Calculated properties

## Sn2ZnCdO6 (space group R3)
GGA-PBE results
a-axis lattice constant: 5.469 angstrom
c-axis lattice parameter: 14.69 angstrom
mass density: 6.694 g/cm3
avg. NN distance r_NN: 2.082 angstrom

## Al4CuMn (space group I422)
SevenNet-0 (machine-learned potential) results
bulk modulus B: 84 GPa

## ordered Ga0.5Al0.5Sb (space group Cm)
SCAN results
remark: doubtful: it includes the strain energy of another functional's geometry
ΔE relative to the Cm ordered structure (56% unlike pairs): -0.295 meV atom⁻¹

## titanium aluminide (TiAl) (space group P-6m2)
GGA-PBE results
a-axis lattice constant: 2.880 angstrom
c-axis lattice parameter: 4.645 angstrom
mass density: 3.725 g/cm3
avg. NN distance r_NN: 2.856 angstrom
minimum first-shell distance around Ti: 2.856 angstrom
distance from Ti to its farthest first-shell neighbor: 2.880 angstrom
experiment: TiAl (P4/mmm): density = 3.9 g/cm³

## PbVCSn (space group Pmm2), under 10 GPa pressure
GGA-PBE results
atomic volume: 19.0 Å3/atom

## cubic perovskite strontium cobaltite (space group Pm-3m), +1% (001) biaxial strain
revPBE results
net spin moment: 0.50 Bohr magnetons per atom
experiment: unstrained SrCoO3 (cubic perovskite, Pm-3m): saturation moment per atom = 0.5 μB

## Mn2Zr4C (space group Fd-3m)
GGA-PBE results
a-axis lattice constant: 12.41 angstrom

## KRbMn2O3 (space group R-3m)
CHGNet 0.3.0 (machine-learned potential) results
remark: not the ground state
lowest zone-centre optic mode frequency (negative when imaginary): -163.5 cm^-1